DFT results

Within MS2, beryllium oxide (BeO2) [Pa-3] (remark: doubtful: it includes the strain energy of another functional's geometry) is found to have an energy of formation of -1.49 eV/atom.
Within N12, strontium copper germanide (SrCuGe) [P-6m2] (remark: doubtful) is found to have a density of states within about 0.4 eV of the Fermi level of 0.603 states/eV per atom.
Within PBEsol, Hf2N2O3Ti [Amm2] is found to have an energy of formation of -2.62 eV/atom.
Al2As2GaInP2 [Cm] was studied in r2SCAN, where its mean distance from As to its 4 nearest neighbours equals 2.493 Å.
Within HSEsol, a 2D form of HfS2Te2V [P2/m] (1-layer) is found to have a largest spin moment on one atom of 1.709 μB.
Within PBEsol, the (110) surface of Sc5MnCu4 [P4/mmm] (4.5 Å film) (remark: doubtful) is found to have a net moment of 0.20 μB/atom.
Within N12, the point defect Ir_Mg× (next to 1 Cu, 2 Ir, 5 La and 4 Mg) in Mg4La2IrCu intermetallic [Amm2] (periodic cell with 24 atoms) is found to have a density of states within about 0.4 eV of the Fermi level of 0.636 states/eV per atom.
CuO [Fm-3m] was studied in SevenNet-l3i5 (machine-learned potential), where its longitudinal speed of sound in a polycrystal equals 5.627 km/s, its transverse speed of sound in a polycrystal equals 2.279 km/s and its elastic Debye temperature equals 362.6 K. As measured, CuO (C2/c) has a Debye temperature of 390 K (calorimetric, low-temperature heat capacity).
A (10-10) slab of CrRh5 intermetallic [P-62m] (12.0 Å thick layer) was studied in r²SCAN+rVV10, where its surface energy equals 3.27 J/m2.
Within HSE06, Mg substituting for In (site 2 of 3) in In3PAs2 [P21] (1 in 12) (remark: doubtful: it includes the strain energy of another functional's geometry) is found to have a substitution energy of 0.34 eV.
Within r²SCAN+SOC, rock-salt InSe [Fm-3m] is found to have a density of states within about 0.2 eV of the Fermi level of 0.487 states/eV per atom and a mean Fermi velocity of 8.412 10⁵ m/s.
Within PET-OMat-S (machine-learned potential), Sc4AgZn intermetallic [P4/mmm] is found to have a shear modulus (Hill average) of 31.36 GPa, a Young's modulus (Hill average) of 80.89 GPa, an elastic constant C11 of 93.70 GPa, an elastic constant C12 of 43.42 GPa, an elastic constant C13 of 53.92 GPa and an elastic constant C33 of 86.65 GPa.